Computed values

ZnCd2O3 in No. 44, substitutional Ga on the Cd site, 1 in 10 by BEEF-vdW → calculated HOMO-LUMO energy gap ΔEHL 0.000 eV
BiGaPt2Hf2, (110) slab, about 9 Å thick, with As for the outermost Bi by r²SCAN → electron work function 4.18 eV
Pd8Si2S(110) surface in No. 12, 3.8 Å film by TM → electron work function 4.59 eV
BaAgBi in P-6m2 by PET-OMat-S (machine-learned potential) → atomic volume 35.0 Å3/atom [observed: BaAgBi (P63/mmc): volume = 32.39 Å³/atom (diffraction)]
Ni2Fe2Mn(0001) surface in No. 166, 4.0 Å film by HISS → calculated bandgap energy 0.00 eV
Pb4Sn3S6Se in Cm, neutral Pb vacancy (site 1 of 4), 42-atom cell by HSE06 → calculated largest energy gap near the Fermi level 0.568 eV, calculated HOMO-LUMO energy gap ΔEHL 0.000 eV
WNb2Si6 in No. 21 by r²SCAN → E_f -0.44 eV/atom
NbTiSc2Ge2 in No. 115, substitutional Ta on the Sc site, 1 in 8 by r2SCAN+SOC → energy of substitution 1.25 eV
Zr2InAl in P4/mmm, (110) surface, 4.3 Å film by TASK (remark: doubtful: the run may have ended in a false, metastable or unconverged electronic or spin state) → electron work function 3.44 eV
Mo6NbTaTi in No. 42, substitutional Zr on the Nb site, 1 in 4 by N12 → DOS within ~0.4 eV of EF 0.774 states/eV per atom
InCdAsS(11-20) surface in No. 160, 12.7 Å film by EV93 → VBM depth below vacuum 5.01 eV
CrTi4N5 in No. 166, neutral Ti monovacancy (site 1 of 2), 40-atom cell, from the pure elements by MACE-MPA-0 (machine-learned potential) → E_f 3.12 eV
AlPdGd, (10-10) slab, about 12 Å thick, with Lu for the outermost Gd by PBEsol → electron work function 3.36 eV
VTi2CN2 in No. 107 by r²SCAN → length of lattice vector a 2.979 angstrom, cell parameter along the c axis 12.68 angstrom
AlCa2Sr(110) surface in No. 99, 10.9 Å film by PBEsol → calculated bandgap energy 0.00 eV
Y3ScAg2 in P4/mmm, (101) surface, 17.0 Å film by mBEEF (remark: doubtful: it includes the strain energy of another functional's geometry) → surface energy 1.07 J/m²
Ca2Ta2O7 (calcium pyrotantalate) in No. 227, substitutional Si on the O site (next to 4 Ca), 1 in 28 by SevenNet-0 (machine-learned potential) → energy of substitution 9.25 eV
Ti2Si3C5 in No. 44, neutral C monovacancy (next to 4 Si), 50-atom cell by r2SCAN+D3(BJ)-ATM → calculated largest energy gap near the Fermi level 0.837 eV, calculated HOMO-LUMO energy gap ΔEHL 0.000 eV
NiV in No. 129, neutral vanadium monovacancy, 32-atom cell, Ni-rich by PBEsol → E_f 2.49 eV
AlYSi in No. 157, neutral Si monovacancy (next to 3 Al and 6 Y), 27-atom cell by LDA → DOS within ~0.4 eV of EF 0.529 states/eV per atom
δ′-dititanium nitride, substitutional F on the N site, 1 in 10 by r²SCAN → length of lattice vector a 4.145 angstrom, cell parameter along the c axis 8.815 angstrom, doped-site bond distance d_avg, averaged over the 6 nearest neighbours 2.156 angstrom, atomic volume change ΔΩ/Ω0 0.362 %
Zn5Cu6Ge(001) surface in No. 10, 19.1 Å film by PET-OMat-S (machine-learned potential) → surface energy 0.98 J/m²
AlIrLa, (010) slab, about 8 Å thick (on the ordered crystal's own axes) by HSE06 → calculated bandgap energy 0.00 eV
Mn4WV3 in No. 47 by r²SCAN → length of lattice vector a 2.892 angstrom, cell parameter along the b axis 4.096 angstrom, cell parameter along the c axis 8.152 angstrom
Nb2Ta2TiC4 in No. 8 by LAK → calculated bandgap energy 0.00 eV
Y5Ge3 in P63/mcm, Cd substituting for Ge, 1 in 12 by PBEsol → DOS within ~0.4 eV of EF 0.721 states/eV per atom
Y3Pd2 in R-3, Hf substituting for Y (10-fold site), 1 in 18 by SG4 → DOS within ~0.4 eV of EF 1.022 states/eV per atom
Fe3In4 in C2/m by r²SCAN → DOS within ~0.4 eV of EF 0.418 states/eV per atom, spin polarization ratio near the Fermi energy -22.31 %, largest local magnetic moment (spin contribution) 2.894 μ_B
Cr2MnTeO8 in No. 65, neutral antisite Mn on the Cr sublattice, 24-atom cell by PBEsol (remark: not the ground state) → DOS within ~0.4 eV of EF 0.368 states/eV per atom, spin polarization ratio near the Fermi energy 46.00 %, total magnetization of the cell 15.78 μ_B, largest local magnetic moment (spin contribution) 2.683 μ_B
Pt2ScLaGe2(10-10) surface in No. 164, 7.6 Å film by PBEsol → surface energy 1.80 J/m²
AlInSrTe4 in No. 125 by PET-OMat-S (machine-learned potential) → polycrystalline shear modulus in the Voigt-Reuss-Hill approximation 11.61 GPa, Young's modulus E in the Hill approximation 29.38 GPa, C11 31.29 GPa, C12 16.21 GPa, C13 10.95 GPa, C33 51.30 GPa
NiTiZrHf in No. 139 by MS1 (remark: doubtful: it includes the strain energy of another functional's geometry) → alloy formation enthalpy from the P4/mmm parent compounds Hf2TiNi and Zr2TiNi 2.361 meV/atom